{"formula": "CaCuSb (calcium copper antimonide)", "sg": "P6₃/mmc, hexagonal", "xc": "PBEsol", "volume [Å³ per atom]": 22.6, "lab value": "volume = 23.29 Å³/atom (diffraction)"}